Crystal; Space group; Functional; Result; experiment
ScHfNi₄; #216; PET-OMat-S (machine-learned potential); "G_VRH 67.55 GPa; modulus of elasticity (Hill average) 177.5 GPa; elastic constant C11 229.4 GPa; elastic constant C12 123.3 GPa; elastic constant C44 79.40 GPa"; -
ordered Hf₀.₇₅Ti₀.₂₅N; #221; MACE-MPA-0 (machine-learned potential); "G_VRH 136.8 GPa; modulus of elasticity (Hill average) 352.8 GPa; elastic constant C11 512.1 GPa; elastic constant C12 164.1 GPa; elastic constant C44 116.3 GPa; Poisson's ratio νH in the Hill approximation 0.290"; -
Rb₅CuSe₃; #189; PET-MAD-S 1.6 (machine-learned potential); "G_VRH 6.15 GPa; modulus of elasticity (Hill average) 15.91 GPa; elastic constant C11 28.85 GPa; elastic constant C12 16.41 GPa; elastic constant C13 1.79 GPa; elastic constant C33 22.87 GPa"; -
Hf₄CN; #13; SevenNet-0 (machine-learned potential); "G_VRH 54.75 GPa; modulus of elasticity (Hill average) 147.6 GPa"; -
In₂BP₂As; #119; DFT-PBEsol; "G_VRH 32.32 GPa; modulus of elasticity (Hill average) 85.43 GPa; elastic constant C11 119.2 GPa; elastic constant C12 49.72 GPa; elastic constant C13 61.56 GPa; elastic constant C33 139.3 GPa"; -
niobium monophosphide; #109; LAK; "G_VRH 103.4 GPa; modulus of elasticity (Hill average) 260.5 GPa; elastic constant C11 326.4 GPa; elastic constant C12 136.6 GPa; elastic constant C13 113.9 GPa; elastic constant C33 260.5 GPa"; C11 = 350 GPa (tetragonal non-centrosymmetric, single crystal, 77 K, ultrasound pulse-echo), C33 = 280 GPa (tetragonal, 1.8 K, ultrasound pulse-echo with density)
Fe₂Co₄GePb; #123; PET-OMat-S (machine-learned potential); "G_VRH 50.44 GPa; modulus of elasticity (Hill average) 135.6 GPa; elastic constant C11 220.1 GPa; elastic constant C12 64.42 GPa; elastic constant C13 141.1 GPa; elastic constant C33 199.0 GPa"; -
TiVC2; Fd-3m; GFN1-xTB (tight binding); "G_VRH 128.1 GPa; modulus of elasticity (Hill average) 327.7 GPa; largest normal-mode wavenumber at the simulation cell's Brillouin-zone center 581.1 cm⁻¹; energy difference ΔE with respect to the R-3m ordered configuration -9.472 meV per atom; Poisson's ratio νH in the Hill approximation 0.279; speed of sound (longitudinal, polycrystalline) 8.628 km/s"; -
ScAlN2; R-3m; DFT-PBEsol; "G_VRH 160.1 GPa; modulus of elasticity (Hill average) 390.9 GPa; elastic constant C11 474.6 GPa; elastic constant C12 127.6 GPa; elastic constant C13 95.21 GPa"; -
NiCuMg; #156; SevenNet-0 (machine-learned potential); "G_VRH 34.38 GPa; modulus of elasticity (Hill average) 93.04 GPa; elastic constant C11 138.4 GPa; elastic constant C12 98.12 GPa; elastic constant C13 72.00 GPa; elastic constant C33 190.7 GPa"; -
ordered Sc₀.₇₅Al₀.₂₅N; #187; PET-OMAD-S (machine-learned potential); "G_VRH 78.64 GPa; modulus of elasticity (Hill average) 204.6 GPa; Poisson's ratio νH in the Hill approximation 0.301; speed of sound (longitudinal, polycrystalline) 8.696 km/s; isotropic aggregate VS 4.641 km/s; elastic-constant Debye temperature TD 667.1 K"; -
Ni2ZrTiO6; R3; rigid-ion Morse (force field); "G_VRH 73.88 GPa; modulus of elasticity (Hill average) 192.7 GPa; elastic constant C11 316.6 GPa; elastic constant C12 131.7 GPa; elastic constant C13 89.21 GPa; elastic constant C33 242.8 GPa"; -
rocksalt indium mononitride; #225; DFT-PBE; "G_VRH 95.98 GPa; modulus of elasticity (Hill average) 240.3 GPa; elastic constant C11 253.9 GPa; elastic constant C12 115.3 GPa; elastic constant C44 119.4 GPa; Poisson's ratio νH in the Hill approximation 0.252"; -
Mg₃NiC₄; #71; PET-OMat-S (machine-learned potential); "G_VRH 73.05 GPa; modulus of elasticity (Hill average) 182.3 GPa; Poisson's ratio νH in the Hill approximation 0.248; speed of sound (longitudinal, polycrystalline) 7.933 km/s; isotropic aggregate VS 4.595 km/s; elastic-constant Debye temperature TD 687.3 K"; -
Co₂AgCu₃; #6; MACE-MPA-0 (machine-learned potential); "G_VRH 49.49 GPa; modulus of elasticity (Hill average) 132.3 GPa; Poisson's ratio νH in the Hill approximation 0.336; speed of sound (longitudinal, polycrystalline) 4.701 km/s; isotropic aggregate VS 2.334 km/s; elastic-constant Debye temperature TD 334.4 K"; -
PbMgSSe; Pmm2; MACE-MPA-0 (machine-learned potential); "G_VRH 16.76 GPa; modulus of elasticity (Hill average) 43.57 GPa; Poisson's ratio νH in the Hill approximation 0.300; speed of sound (longitudinal, polycrystalline) 3.339 km/s; isotropic aggregate VS 1.786 km/s; elastic-constant Debye temperature TD 197.8 K"; -
NbCd₃; #221; MACE-MPA-0 (machine-learned potential); "G_VRH 53.17 GPa; modulus of elasticity (Hill average) 136.0 GPa; elastic constant C11 141.2 GPa; elastic constant C12 83.24 GPa; elastic constant C44 79.78 GPa; Poisson's ratio νH in the Hill approximation 0.279"; -
L10 FePd; P4/mmm; EAM (force field); "G_VRH 55.50 GPa; modulus of elasticity (Hill average) 150.6 GPa; elastic constant C11 268.0 GPa; elastic constant C12 105.9 GPa; elastic constant C13 156.8 GPa; elastic constant C33 202.2 GPa"; -
AlHf2NbO8; Cmm2; PET-OMat-S (machine-learned potential); "G_VRH 102.4 GPa; modulus of elasticity (Hill average) 262.0 GPa; Poisson's ratio νH in the Hill approximation 0.280; speed of sound (longitudinal, polycrystalline) 6.847 km/s; isotropic aggregate VS 3.787 km/s; elastic-constant Debye temperature TD 552.9 K"; -
Sr2HfPbO6; Fm-3m; MACE-MPA-0+D3(BJ) (machine-learned potential); "G_VRH 77.17 GPa; modulus of elasticity (Hill average) 197.0 GPa; elastic constant C11 283.2 GPa; elastic constant C12 78.43 GPa; elastic constant C44 63.78 GPa; Poisson's ratio νH in the Hill approximation 0.276"; -
ordered Mg₀.₅Cd₀.₅In₂O₄; #216; MACE-MPA-0 (machine-learned potential); "G_VRH 50.33 GPa; modulus of elasticity (Hill average) 133.1 GPa; elastic constant C11 171.5 GPa; elastic constant C12 101.9 GPa; elastic constant C44 64.44 GPa; Poisson's ratio νH in the Hill approximation 0.323"; -
r-boron nitride; #160; rev-vdW-DF2; "G_VRH 96.96 GPa; modulus of elasticity (Hill average) 236.3 GPa; elastic constant C11 891.7 GPa; elastic constant C12 198.5 GPa; elastic constant C13 -0.39 GPa"; "BN (zincblende, F-43m): shear modulus = 399 GPa (single crystal, Brillouin scattering); BN (α, P63/mmc): Young's modulus = 84.83 GPa (ceramic, 298 K, hot-pressed, parallel to pressing direction)"
Zr₂GeO₆; #164; rigid-ion Morse (force field); "G_VRH 116.1 GPa; modulus of elasticity (Hill average) 307.3 GPa; elastic constant C11 416.1 GPa; elastic constant C12 196.9 GPa; elastic constant C13 239.3 GPa; elastic constant C33 431.8 GPa"; -
BiSbTe₃; #160; SevenNet-l3i5+D3(BJ) (machine-learned potential); "G_VRH 16.23 GPa; modulus of elasticity (Hill average) 42.51 GPa; elastic constant C11 62.68 GPa; elastic constant C12 24.06 GPa; elastic constant C13 29.72 GPa; elastic constant C33 45.46 GPa"; -
KSbV₂O₈; #148; PET-OMat-S (machine-learned potential); "G_VRH 24.56 GPa; modulus of elasticity (Hill average) 51.09 GPa; elastic constant C11 59.30 GPa; elastic constant C12 -0.37 GPa; elastic constant C13 -5.43 GPa; elastic constant C33 70.69 GPa"; -
InBeAs; #194; PET-MAD-S 1.6 (machine-learned potential); "G_VRH 16.24 GPa; modulus of elasticity (Hill average) 42.67 GPa; elastic constant C11 120.7 GPa; elastic constant C12 43.06 GPa; elastic constant C13 18.87 GPa; elastic constant C33 29.74 GPa"; -
K₂NaCrF₆; #225; DFT-PBE; "G_VRH 25.24 GPa; modulus of elasticity (Hill average) 63.46 GPa; elastic constant C11 86.91 GPa; elastic constant C12 21.90 GPa; elastic constant C44 21.29 GPa; largest local spin magnetic moment μ_spin 2.801 μ_B"; -
AuAlTeSe; #129; MACE-MPA-0 (machine-learned potential); "G_VRH 14.40 GPa; modulus of elasticity (Hill average) 38.88 GPa"; -
cubic PbTiO3; Pm-3m; r2SCAN+rVV10; "G_VRH 106.0 GPa; modulus of elasticity (Hill average) 269.9 GPa; elastic constant C11 331.6 GPa; elastic constant C12 131.2 GPa; elastic constant C44 110.1 GPa"; "C11 = 234 GPa (cubic paraelectric, 783 K), C44 = 62 GPa (cubic paraelectric, 783 K); PbTiO3 (P4mm): Young's modulus = 81 GPa (298 K)"
LiFe6Ga4; R-3m; MACE-MPA-0 (machine-learned potential); "G_VRH 49.88 GPa; modulus of elasticity (Hill average) 130.3 GPa; elastic constant C11 191.9 GPa; elastic constant C12 92.39 GPa; elastic constant C13 49.65 GPa; elastic constant C33 243.4 GPa"; -
InGaNAs; #160; SevenNet-l3i5 (machine-learned potential); "G_VRH 26.55 GPa; modulus of elasticity (Hill average) 70.99 GPa; elastic constant C11 115.0 GPa; elastic constant C12 59.80 GPa; elastic constant C13 42.18 GPa; elastic constant C33 134.9 GPa"; -
Ti₃VC₂N₂; #160; PET-OMAD-S (machine-learned potential); "G_VRH 164.1 GPa; modulus of elasticity (Hill average) 407.1 GPa; elastic constant C11 474.7 GPa; elastic constant C12 144.3 GPa; elastic constant C13 170.8 GPa; elastic constant C33 434.4 GPa"; -